{"formula": "La₅As₄Bi", "sg": "#139", "xc": "DFT (r2SCAN)", "volume [Å³ per atom]": 31.2}
{"formula": "Mg2Sb3As", "sg": "Cm", "xc": "DFT (PBEsol)", "volume [Å³ per atom]": 26.3}
{"formula": "AgZnPS4", "sg": "I-4", "xc": "hybrid DFT (HSE06)", "volume [Å³ per atom]": 22.6, "observed": "AgZnPS4 (Pna21): volume = 20.59 Å³/atom (diffraction)"}
{"formula": "Sn₂Au₃Sb₂", "sg": "#12", "xc": "DFT (r2SCAN)", "volume [Å³ per atom]": 24.4}
{"formula": "NiCaPN", "sg": "#129", "xc": "DFT (r2SCAN)", "volume [Å³ per atom]": 13.4}
{"formula": "MgZnLa2Sn2", "sg": "Immm", "xc": "DFT (PBEsol)", "remark": "doubtful: it relaxed to a cell whose proportions differ from the given one's by over 8%", "volume [Å³ per atom]": 26.5}
{"formula": "ZnMgCu₇Ca₃", "sg": "#166", "xc": "DFT (r2SCAN)", "volume [Å³ per atom]": 16.9}
{"formula": "GaPdPr", "sg": "#62", "xc": "SevenNet-l3i5 (machine-learned potential)", "volume [Å³ per atom]": 21.7}